Calculated properties

| Formula | Space group | System | measured | Functional | Result |
|---|---|---|---|---|---|
| CuCo2AlO4 | No. 12 | -1% equibiaxial strain in (001) | - | PBE | a 11.49 angstrom; unit-cell edge length b 2.851 angstrom; c-axis length 5.011 angstrom; mass density 5.556 g/cc; mean NN distance 1.880 angstrom; shortest bond length from Al to its first coordination sphere 1.856 angstrom |
| HfZrCN | No. 8 | [100] axis strained uniaxially by -1.6% | - | vdW-DF-cx | DOS near E_F (about ±0.4 eV) 0.227 states/eV per atom |
| Zn3HgTe4 | R3m | - | - | rev-vdW-DF2 | heat of formation -0.3 eV/atom |
| K2NaAlF6 (dipotassium sodium aluminum hexafluoride) | No. 225 | +3% equibiaxial strain in (110) | - | r2SCAN | calculated E_g^dir 7.789 eV |
| ordered MgSn0.5Si0.5O3 | No. 146 | (0001)-plane biaxial strain: +3%, cell clamped out of plane | - | PBEsol+D3(BJ) | average electron effective mass 0.35 m_0 |
| TaNb2C3 | P-3m1 | on the lattice of TaNb2N3 | - | LAK | DOS near E_F (about ±0.2 eV) 0.307 states/eV per atom |
| K2PdCl4 | P4/mmm | +2.4% biaxial strain in the (100) plane | unstrained K2PdCl4 (P4/mmm): optical gap 1.83 eV (single crystal, 8 K, optical absorption) | HSE06 | calculated energy band gap 2.8 eV |
| Hf4N3 | No. 139 | - | - | PBEsol | average volume per atom 13 Å^3/atom |
| Zr3Si3N8 | No. 174 | - | - | PBE | average volume per atom 14 Å^3/atom |
| Co3PbC | Pm-3m | - | - | PBEsol | heat of formation 0.2 eV/atom |
| ordered CuCl0.25I0.75 | No. 8 | - | - | GFN1-xTB (tight binding) | average volume per atom 27 Å^3/atom |
| MgTiCrO5 | No. 2 | - | - | r2SCAN | maximum spin magnetic moment on a single atom 1.960 μ_B |
| AgAlO2 | P63/mmc | +3% biaxial strain in the (0001) plane | unstrained AgAlO2 (P63/mmc): volume 11.09 Å³/atom (diffraction) | WC | average volume per atom 12 Å^3/atom |
| ordered Na0.25Li1.75O | No. 8 | -0.5% equibiaxial strain in (010) | - | PBE | total energy per atom referenced to zero strain 0.185 meV atom⁻¹; mean in-plane normal stress in the tension-positive convention -0.664 GPa |
| AlB4N3As2 | No. 8 | - | - | r2SCAN | calculated E_g^dir 1.660 eV |
| Ru2CoNiAl4 | No. 166 | - | - | PET-OMat-S (machine-learned potential) | compression modulus 185 GPa |